Calculated properties

At the r2SCAN level, HfZrSi4C6 (space group Cm, monoclinic) shows an average volume per atom of 12.1 Å³ per atom.

At the rev-vdW-DF2 level, Sr2MnBr6 (space group R-3, rhombohedral) shows an average volume per atom of 31.9 Å³ per atom.

According to HSE06, InAl4P4Sb (space group R3m) (+1% biaxial strain in the (0001) plane) has an average volume per atom of 23.4 Å³ per atom.

At the SevenNet-0 (machine-learned potential) level, FeIr2Co (space group Pmmn, orthorhombic) ((001)-plane biaxial strain: +1%) shows an average volume per atom of 12.9 Å³ per atom.

According to r2SCAN, tetragonal yttrium niobate (at p = 6 GPa) has an average volume per atom of 11.9 Å³ per atom. When YNbO4 (C2/c) at ambient pressure is measured, the volume is 12.22 Å³/atom (diffraction).

According to r2SCAN, Ag7Cu3 (space group C2/m, monoclinic) (at p = 12 GPa) has an average volume per atom of 14.3 Å³ per atom.

At the HSE06 level, Sc4RuCu2Zn (space group R-3m, rhombohedral) shows an average volume per atom of 17.5 Å³ per atom.

According to HSE06, BeCd2SeTe2 (space group Imm2, orthorhombic) has an average volume per atom of 28.2 Å³ per atom.

At the PBEsol level, Bi3As5Te6 (space group Pm, monoclinic) ((001)-plane biaxial strain: +2%) shows an average volume per atom of 28.7 Å³ per atom.

At the PBEsol level, Ba2CoMoO6 (space group Fm-3m) shows an average volume per atom of 12.7 Å³ per atom. Experiment gives Ba2CoMoO6 (Fm-3m) a volume of 13.22 Å³/atom (diffraction).

At the LDA level, B2 indium monotelluride (at p = 3 GPa) shows an average volume per atom of 25.3 Å³ per atom. When InTe (Fm-3m) at ambient pressure is measured, the volume is 29.22 Å³/atom (diffraction).

According to PBEsol, Hg2Mg2SSe3 (space group P3m1, trigonal) has an average volume per atom of 26.6 Å³ per atom.

At the HSE06+D3 level, ZrTeFI (space group R3m, rhombohedral) (ordering with R3m symmetry, 40% of pairs unlike) shows an average volume per atom of 25.3 Å³ per atom.

According to MACE-MPA-0 (machine-learned potential), Ti2WFe3 (space group P4/mmm) has an average volume per atom of 13.1 Å³ per atom.

According to r2SCAN, BaIrRh2In4 (space group R-3m, rhombohedral) has an average volume per atom of 22.6 Å³ per atom.

According to r2SCAN, Ag5Al2 (space group I4/mmm, tetragonal) has an average volume per atom of 16.5 Å³ per atom.

At the PBEsol level, LaZn4 (space group Cmcm) shows an average volume per atom of 18.8 Å³ per atom. In the lab, it shows a volume of 20.01 Å³/atom (296 K, diffraction).

At the PET-OMat-S+D3(BJ) (machine-learned potential) level, C4H4TlI3N2 (space group P-1, triclinic) (at p = 2 GPa) shows an average volume per atom of 17.5 Å³ per atom.

According to PBEsol, Hf2Ru3N5 (space group I4/mmm, tetragonal) has an average volume per atom of 10.3 Å³ per atom.

According to HSE06, AgIn2F7 (space group R-3m, rhombohedral) (-0.75% uniaxial strain parallel to [0001]) has an average volume per atom of 13.5 Å³ per atom.

According to MACE-MPA-0 (machine-learned potential), MnCrF5 (space group C2/c) has an average volume per atom of 13.6 Å³ per atom. As measured, it has a volume of 13.26 Å³/atom (diffraction).

At the MACE-MPA-0 (machine-learned potential) level, KHBr2 (space group I4/mcm, tetragonal) shows an average volume per atom of 29.0 Å³ per atom.

At the PET-OMat-S+D3(BJ) (machine-learned potential) level, C16H22O8 (space group P-1, triclinic) (at p = 1 GPa) shows an average volume per atom of 8.6 Å³ per atom. Measurements on C16H22O8 (P-1) at ambient pressure find a volume of 9.77 Å³/atom (293 K, diffraction).

According to PET-OMat-S (machine-learned potential), Ag2ZnSnS4 (silver zinc tin sulfide) (space group P2, monoclinic) has an average volume per atom of 24.0 Å³ per atom.

At the PET-OMAD-S (machine-learned potential) level, TiVGe2 (space group Pmm2, orthorhombic) ((100)-plane biaxial strain: -3%) shows an average volume per atom of 14.9 Å³ per atom.

At the EAM (force field) level, η2-AlCu ((001)-plane biaxial strain: +1.5%) shows an average volume per atom of 13.5 Å³ per atom. In experiments on unstrained AlCu (C2/m), the volume is 14.03 Å³/atom (diffraction).

According to r2SCAN+D3(BJ), Ga2S2Se (space group R-3m, rhombohedral) has an average volume per atom of 19.6 Å³ per atom.

At the LDA level, TiSeS4 (space group P2/m) (-3.6% biaxial strain in the (100) plane) (remark: doubtful: it relaxed to a cell whose proportions differ from the given one's by over 8%) shows an average volume per atom of 17.9 Å³ per atom.

According to PBEsol, Hf4BP3 (space group Pm-3m, cubic) (at p = 4.5 GPa) has an average volume per atom of 16.1 Å³ per atom.

According to PET-OMat-S (machine-learned potential), BaRh3Zn2 (space group P6/mmm) (-2.4% biaxial strain in the (0001) plane) has an average volume per atom of 18.1 Å³ per atom.

At the r2SCAN level, Fe5Co3B8 (space group Cm) (remark: doubtful) shows an average volume per atom of 7.9 Å³ per atom.

At the PBEsol level, Pt5AuP (space group P4/mmm, tetragonal) shows an average volume per atom of 15.3 Å³ per atom.